γ-copper(I) bromide, at 1.5 GPa | AM05 | volume 21 Å³/atom; vs measured: CuBr (F-43m) at ambient pressure: volume 23.03 Å³/atom (diffraction)